Experiment gives SrTe (Fm-3m) an electron affinity of 2.4 eV (temperature dependence of conductivity and thermionic emission).
Q: What does PW91 give for the (110) facet of rock-salt SrTe (d_slab = 4.7 Å)?
A: The EA is 2.37 eV.